Computed values

Sc3Ag2Cu (#164) was studied in MACE-MPA-0 (machine-learned potential), where its mean atomic volume equals 19.4 Å^3/atom.
Within hybrid DFT (HSE06), Ni5ZnAl2 (#65) (remark: doubtful: it includes the strain energy of another functional's geometry) is found to have an E_form of -0.48 eV/atom.
Ba2Si3O8 (#4) (+1.5% isotropic strain within the (001) plane) was studied in r2SCAN+D3(BJ)-ATM, where its mean atomic volume equals 15.8 Å^3/atom. When unstrained Ba2Si3O8 (P21) is measured, the volume is 15.67 Å³/atom (diffraction).
Within DFT (r2SCAN), GeSc2S4 (#22) is found to have a calculated E_g of 0.55 eV.
MoPdTe4 (#14) was studied in hybrid DFT (HSE06) (remark: without LO-TO splitting), where its maximum zone-center phonon frequency (no LO-TO splitting) equals 216 cm^-1.
CrTi2HfN4 (#65) was studied in WC, where its electronic DOS in a window of about ±0.2 eV centered on the Fermi energy equals 0.407 states/eV per atom, its spin polarisation of the electronic states near the Fermi level equals -15.20 % and its maximum site-projected spin moment equals 1.436 Bohr magnetons.
Sc2Ge3S3Te3 (R3m) was studied in r2SCAN+rVV10, where its a equals 3.880 Å, its c-axis length equals 63.33 Å, its density equals 4.748 g/cm³ and its mean NN distance equals 2.649 Å.
Within DFT (PBEsol), Ni2Au3CuSn6 (#162) (+1% (0001) biaxial strain, out-of-plane dimension fixed) (remark: doubtful: the average over energy may be far from the value at the Fermi level itself, and can even change the other way) is found to have an electronic DOS in a window of about ±0.4 eV centered on the Fermi energy of 0.416 states/eV per atom.
Ni2Se3S (Cm) was studied in r2SCAN+D3(BJ), where its density equals 6.223 g/cm³ and its mean NN distance equals 2.317 Å.
Si5C3 (#115) (6 GPa) was studied in DFT (r2SCAN) (remark: doubtful), where its electronic DOS in a window of about ±0.2 eV centered on the Fermi energy equals 0.231 states/eV per atom.
Within LAK, TaFe6Zn (P4/mmm) is found to have an electronic DOS in a window of about ±0.2 eV centered on the Fermi energy of 0.474 states/eV per atom, a spin polarisation of the electronic states near the Fermi level of -60.28 % and a maximum site-projected spin moment of 2.547 Bohr magnetons.
Pd3Te8 (#148) was studied in DFT (r2SCAN), where its a equals 9.496 Å, its c-axis length equals 10.81 Å, its density equals 7.910 g/cm³, its mean NN distance equals 2.690 Å, its min. Te–1NN distance equals 2.673 Å and its longest Te bond length in the first coordination shell equals 3.197 Å.